{"formula": "Ti₂As", "sg": "P4/nmm", "xc": "r2SCAN meta-GGA", "lowest optical-branch frequency at the BZ center (negative for an imaginary mode) [cm-1]": 85.98}
{"formula": "B₂NP", "sg": "I-42d", "xc": "SOGGA11", "lowest optical-branch frequency at the BZ center (negative for an imaginary mode) [cm-1]": 391.9, "relative permittivity εr (electronic contribution, averaged over directions)": 7.963, "zero-frequency electronic refractive index (directional average)": 2.822, "birefringence Δn (ne − no)": -0.011}
{"formula": "RbReCl₆", "sg": "R-3", "case": "lattice fixed to that of CsReCl₆", "xc": "DFT (PBEsol)", "lowest optical-branch frequency at the BZ center (negative for an imaginary mode) [cm-1]": 32.29}
{"formula": "Ti₂S₄Br₃Cl", "sg": "P1", "case": "lattice fixed to that of Hf₂S₄Br₃Cl", "xc": "rVV10", "lowest optical-branch frequency at the BZ center (negative for an imaginary mode) [cm-1]": 68.06}
{"formula": "emplectite (CuBiS₂)", "case": "-1.6% [001] uniaxial strain", "xc": "DFT (PBEsol)", "lowest optical-branch frequency at the BZ center (negative for an imaginary mode) [cm-1]": 25.43, "mean κ_lat (T = 300 K) [W m-1 K-1]": 2.716, "direction-averaged lattice contribution to the thermal conductivity at room temperature with every element isotopically pure [W m-1 K-1]": 2.720, "experimental value": "unstrained CuBiS2 (Pnma): thermal conductivity 0.5 W/(m K) (300 K)"}
{"formula": "Sn4SSeTe2", "sg": "R-3m", "xc": "DFT-LDA", "lowest optical-branch frequency at the BZ center (negative for an imaginary mode) [cm-1]": -37.13}
{"formula": "SrBi₂S₆", "sg": "P-31m", "xc": "SevenNet-l3i5 (machine-learned potential)", "lowest optical-branch frequency at the BZ center (negative for an imaginary mode) [cm-1]": 49.79}
{"formula": "AgBi₃S₆", "sg": "P-1", "case": "+0.8% [010] uniaxial strain", "xc": "optPBE-vdW", "lowest optical-branch frequency at the BZ center (negative for an imaginary mode) [cm-1]": 27.77}
{"formula": "Ru₂IrSi₃", "sg": "P4/mmm", "xc": "DFT (PBEsol)", "lowest optical-branch frequency at the BZ center (negative for an imaginary mode) [cm-1]": 84.70}
{"formula": "ZrAgGa₂", "sg": "P4/mmm", "case": "1.5 GPa", "xc": "HSE06 hybrid DFT", "lowest optical-branch frequency at the BZ center (negative for an imaginary mode) [cm-1]": 95.93}
{"formula": "BaLaS₂F", "sg": "P4/nmm", "case": "biaxially strained by +1% in the (100) plane", "xc": "r2SCAN meta-GGA", "lowest optical-branch frequency at the BZ center (negative for an imaginary mode) [cm-1]": 14.87}
{"formula": "HfTiPdCu", "sg": "P4mm", "xc": "DFT (PBEsol)", "lowest optical-branch frequency at the BZ center (negative for an imaginary mode) [cm-1]": 116.8, "300 K lattice-scattering resistivity in the basal plane [μΩ·cm]": 17.77, "ρc (phonon-limited, 300 K) [μΩ·cm]": 19.41, "electron-phonon interaction constant lambda": 0.293, "electron mean free path at room temperature [nm]": 7.560}
{"formula": "KLi2PS4", "sg": "I-42m", "xc": "r2SCAN meta-GGA", "lowest optical-branch frequency at the BZ center (negative for an imaginary mode) [cm-1]": 87.61, "relative permittivity εr (electronic contribution, averaged over directions)": 3.838, "zero-frequency electronic refractive index (directional average)": 1.959, "birefringence Δn (ne − no)": 0.003}
{"formula": "RbCuS", "sg": "Cmcm", "xc": "r2SCAN+D4", "lowest optical-branch frequency at the BZ center (negative for an imaginary mode) [cm-1]": 44.31, "relative permittivity εr (electronic contribution, averaged over directions)": 3.512, "zero-frequency electronic refractive index (directional average)": 1.874}
{"formula": "Li₃LaBi₂", "sg": "P-3m1", "xc": "optB88-vdW", "lowest optical-branch frequency at the BZ center (negative for an imaginary mode) [cm-1]": 64.11}
{"formula": "Cu₃CdZn₂S₆", "sg": "P3m1", "xc": "DFT (PBEsol)", "lowest optical-branch frequency at the BZ center (negative for an imaginary mode) [cm-1]": 30.88}